Simulation summary

| crystal | space group | case | observed | functional | average volume per atom [Å³/atom] |
|---|---|---|---|---|---|
| Ga$_{2}$AlP$_{2}$As | P3m1 | uniaxial strain ε = -2% along [1$\bar{1}$00] | - | MACE-MPA-0 (machine-learned potential) | 21.5 |
| tantalum pentoxide | Pmmn | - | Ta2O5 (Pmmm): volume 12.73 Å³/atom (diffraction) | r²SCAN | 13.8 |
| ordered AlP$_{0.5}$Sb$_{0.5}$ | R3m | - | - | PBE | 25.2 |
| cubic BaTiO3 | Pm-3m | +1% uniaxial strain along [001] | unstrained BaTiO3 (Pm-3m): volume 12.86 Å³/atom (diffraction) | LDA | 12.4 |
| WAg | Pm$\bar{3}$m | under 4 GPa | - | r²SCAN | 16.1 |
| β-HgS | F-43m | - | volume 25.05 Å³/atom (diffraction) | LDA | 24.7 |
| elpasolite-type Cs$_{2}$AgInF$_{6}$ | - | - | - | r²SCAN | 18.4 |
| ordered HfSe$_{0.5}$Te$_{1.5}$ | P3m1 | - | - | rVV10 | 30.1 |
| LaNbO4 | Cmmm | at 1.5 GPa | LaNbO4 (C2/c) at ambient pressure: volume 13.85 Å³/atom (diffraction) | PET-MAD-S 1.6 (machine-learned potential) | 14.6 |
| Si$_{3}$Ge$_{2}$Sn | P3m1 | uniaxial strain ε = -2% along [1$\bar{1}$00] | - | PET-MAD-S 1.6 (machine-learned potential) | 22.9 |
| cadmium telluride | P6$_{4}$22 | uniaxial strain ε = -2% along [0001] | unstrained CdTe (F-43m): volume 34.01 Å³/atom (diffraction) | PET-MAD-S 1.6 (machine-learned potential) | 31.3 |
| hcp zirconium | - | - | volume 23.28 Å³/atom (diffraction) | SevenNet-0 (machine-learned potential) | 23.5 |
| HfZrMo2N4 | Pmm2 | Pmm2 order with 62% unlike pairs | - | PBEsol | 10.6 |
| TaSiCSn | Pmm2 | under 20 GPa | - | PET-OMat-S (machine-learned potential) | 15.0 |
| B4Si | R-3m | - | - | PBEsol | 9.1 |
| 19H-silicon carbide | - | biaxial ε$_{∥}$ = +2.25%, (11$\bar{2}$0) plane | unstrained SiC (P3m1): volume 10.34 Å³/atom (diffraction) | CHGNet 0.3.0+D3(BJ) (machine-learned potential) | 10.5 |